compound  space group  system  theory  remark  result  expt.
Ti3Si5C8  P3m1, no. 156  -  PBEsol  -  second-order elastic constant C13 105.8 GPa; second-order elastic constant C33 366.2 GPa; second-order elastic constant C44 40.77 GPa; isotropic Poisson ratio (VRH) 0.317; longitudinal wave velocity of the polycrystalline aggregate 9.354 km s⁻¹; transverse acoustic velocity vT in polycrystalline form 4.846 km s⁻¹  -
NiAg3In2  P2/m, no. 10  -  HSE06  without LO-TO splitting  top zone-centre optical mode 183 cm^-1  -
TaWN  P31m  -  rSCAN  -  density of states within about 0.2 eV of the Fermi energy 0.451 states/eV per atom  -
SnTiO3  P21/m, no. 11  -  HSE03  -  calculated band gap 2.9 eV  SnTiO3 (R-3): band gap 1.82 eV (powder, diffuse reflectance)
Hf2GeN4  I-42d, no. 122  +1.2% uniaxial strain parallel to [001]  PET-OMAD-S+D3(BJ) (machine-learned potential)  -  E_strain 1.298 meV/atom; tension-positive uniaxial stress 2.838 GPa  -
YGaAl2N4  Pmm2, no. 25  +2.4% uniaxial strain parallel to [010]  HSE06  -  frequency of the lowest Γ-point optical mode (negative values denote imaginary frequencies) 137.1 cm^-1  -
SrMg5P4  P-3m1, no. 164  -  rMS-RPBEl  -  V/N 22 Å³/atom  -
Ga2TeS  P63mc, no. 186  +2.4% biaxial strain in (0001), no Poisson relaxation  HSE06+D3  -  calculated direct gap Eg,dir 1.467 eV; E_strain 10.93 meV/atom; direction-averaged in-plane stress σip (positive for tension) 2.342 GPa  -
Li2RhSb  F-43m, no. 216  -  SevenNet-0 (machine-learned potential)  -  V/N 15 Å³/atom  -
InBi  P4/nmm, no. 129  -  PBEsol+D3(BJ)  doubtful: it relaxed to a cell whose proportions differ from the given one's by over 8%  density of states within about 0.2 eV of the Fermi energy 0.291 states/eV per atom; mean Fermi speed 6.785 10⁵ m/s  -
MgCdAl4O8  F-43m, no. 216  -  r2SCAN  -  formation energy -3.0 eV per atom  -
Cu2ScInS3Te  P1  -  r2SCAN  doubtful: the cell and its end members may not have kept one structure  Cu2In2S3Te–Cu2Sc2S3Te mixing energy (C2 endmembers as reference) 33.58 meV/atom  -
RbLi2Bi  R3m  on the lattice of RbLi2Sb  WC  -  density of states within about 0.2 eV of the Fermi energy 0.053 states/eV per atom  -
FeCo5  P-62m, no. 189  -  PBEsol  -  density of states within about 0.4 eV of the Fermi energy 1.295 states/eV per atom; electron spin polarization in an energy window around EF -27.97 %; maximum zone-centre vibrational frequency of the computational cell 273.4 cm^-1; largest single-site spin moment (m_max) 2.391 μB; mixing energy relative to Co and Fe in the P63/mmc structure 37.25 meV/atom  -
HfPtPdCu  I-4m2, no. 119  +0.8% (001) biaxial strain  PBEsol  -  V/N 15 Å³/atom  -
Cu2S  Pn-3m, no. 224  -  PET-MAD-S 1.6 (machine-learned potential)  -  V/N 20 Å³/atom  Cu2S (P43212): volume 15.02 Å³/atom (diffraction)
ZnCdN12  P1  -  HSE06  -  formation energy 0.5 eV per atom  -
PbCdSn2Se4  Pmmm  -  AM05  without LO-TO splitting  top zone-centre optical mode 144 cm^-1  -
ZnTe  P63mc  at 2 GPa  GW (G₀W₀@r2SCAN)  -  calculated band gap 2.6 eV  ZnTe (F-43m) at ambient pressure: band gap 2.29 eV (298 K)
TaRh2Al  P4/mmm, no. 123  -  r2SCAN  -  formation energy -0.9 eV per atom  -
K2HgSiSe4  I-42m, no. 121  -1.2% uniaxial strain parallel to [001]  vdW-DF2  -  V/N 30 Å³/atom  -
BaScB2O6  R-3  -  r2SCAN  -  density of states within about 0.2 eV of the Fermi energy 0.467 states/eV per atom; VRH shear modulus G 28.25 GPa; VRH Young's modulus 76.28 GPa; second-order elastic constant C11 197.3 GPa; second-order elastic constant C12 79.38 GPa; second-order elastic constant C13 50.22 GPa  -
BaSr2CaS4  Cmmm  -  SevenNet-l3i5 (machine-learned potential)  -  transverse acoustic velocity vT in polycrystalline form 2.704 km s⁻¹; Debye temperature derived from elastic moduli 294.7 K  -
Ta3Nb5Au2  Amm2, no. 38  at 4 GPa  PET-MAD-S 1.6 (machine-learned potential)  -  V/N 17 Å³/atom  -